## Co4P4Se3S in R3, no. 146, +2% biaxial strain parallel to (11-20)
SCAN0 results
computed band gap: 2.59 eV

## Fe4PtPd in F-43m, -1% uniaxial strain along [001]
PBEsol+DMFT results
computed band gap: 0.00 eV

## C18H10Cl2 in P-1, no. 2, under an applied pressure of 1 GPa
TASK results
computed band gap: 1.44 eV

## CuBi3O6 in P2/m
HSE06 hybrid DFT results
computed band gap: 1.44 eV

## Ca5P8 in C2/m, +2% biaxial strain in the (001) plane
HSE06 hybrid DFT results
computed band gap: 1.98 eV

## Ag2GeS3 in Cc, no. 9, -1.5% biaxial strain parallel to (001)
DFT (PBEsol) results
computed band gap: 0.27 eV
measured: unstrained Ag2GeS3 (Cmc21): band gap 1.98 eV (optical absorption edge)

## tetrafluoromethane in C2/c, no. 15, under an applied pressure of 4 GPa
r2SCAN meta-GGA results
computed band gap: 11.12 eV

## Ir5Ni in Cmmm, on the lattice of Co5Ni
r2SCAN meta-GGA results
computed band gap: 0.00 eV

## NbMoSe4 in P-3m1, no. 164
HSE06 hybrid DFT results
computed band gap: 0.00 eV

## HgZn3Se2Te2 in Pmm2, no. 25
optB88-vdW results
remark: doubtful: the gap is so narrow that the bands may be crossed or inverted
computed band gap: 0.14 eV

## In5BAs6 in Pm, no. 6, +1% biaxial strain parallel to (001)
DFT (PBEsol) results
computed band gap: 0.00 eV

## Mg2Zn3Se3Te2 in R3m, at 1 GPa
HSE06 hybrid DFT results
computed band gap: 1.47 eV

## Al3NiS6 in R-3, no. 148
HSE06 hybrid DFT results
computed band gap: 0.00 eV

## NaAgCdSeS in P3m1, +1.5% uniaxial strain along [1-100]
HSE06 hybrid DFT results
computed band gap: 0.68 eV

## SrPbGe2O6 in Fm-3m, no. 225
WC results
computed band gap: 0.00 eV

## scheelite-type zirconium orthosilicate, +1.5% biaxial strain parallel to (110)
CAM-B3LYP results
computed band gap: 9.27 eV
measured: unstrained ZrSiO4 (I41/amd): band gap 7.1 eV (estimate from synchrotron-excited luminescence spectra)

## Sr6TeS4Se in C2/m, no. 12, under an applied pressure of 1 GPa
SCAN results
computed band gap: 2.45 eV

## γ-magnesium hydride in Pbcn, no. 60
vdW-DF3-opt2 results
computed band gap: 3.71 eV

## SrNiCuZn in R3m
HSE12s results
computed band gap: 0.00 eV

## C10H24P2O4 in C2/m, no. 12, under uniaxial strain of -2% in the [001] direction
RS-DDH results
computed band gap: 6.87 eV

## Ta3WTi2C6 in P-3m1, -0.5% uniaxial strain along [11-20]
r2SCAN meta-GGA results
computed band gap: 0.00 eV

## NbW2MoS8 in P3m1, no. 156, under uniaxial strain of -2.4% in the [1-100] direction
rVV10 results
computed band gap: 0.00 eV

## AuSnSb in F-43m, no. 216
optPBE-vdW results
computed band gap: 0.00 eV

## TaP in Fm-3m
HISS results
computed band gap: 0.00 eV
measured: TaP (I41md): band gap 0 eV (metallic, no gap)

## bismuth iridate in Fd-3m, no. 227
optB86b-vdW results
computed band gap: 0.00 eV
measured: band gap 0 eV (a metal, no gap)

## Sc4InSeS2 in P2/m, no. 10
HSE12s results
computed band gap: 0.00 eV

## CrCo2PtN in P4/mmm
M06-SX results
computed band gap: 0.00 eV

## Mn3Co4Ge in Cmmm, no. 65
DFT (PBEsol) results
remark: doubtful: it relaxed to a cell whose proportions differ from the given one's by over 8%
computed band gap: 0.00 eV

## BaCaHf2O6 in Fm-3m, no. 225
DD-PBE0 results
computed band gap: 5.81 eV

## Mg4Sc6HfZr in I4/mmm, no. 139
HSE06 hybrid DFT results
computed band gap: 0.00 eV

## ordered In0.8Ga0.2P in R-3m, no. 166, with the lattice vectors of In4GaAs5
HSE06 hybrid DFT results
computed band gap: 0.00 eV
measured: unstrained In0.8Ga0.2P (alloy, F-43m): band gap 1.54 eV (single crystal, 300 K, direct, absorption)

## germanium monoselenide in P6_3/mmc, no. 194, -1.2% biaxial strain parallel to (10-10)
optB88-vdW results
computed band gap: 0.00 eV
measured: unstrained GeSe (orthorhombic, Pnma): band gap 1.16 eV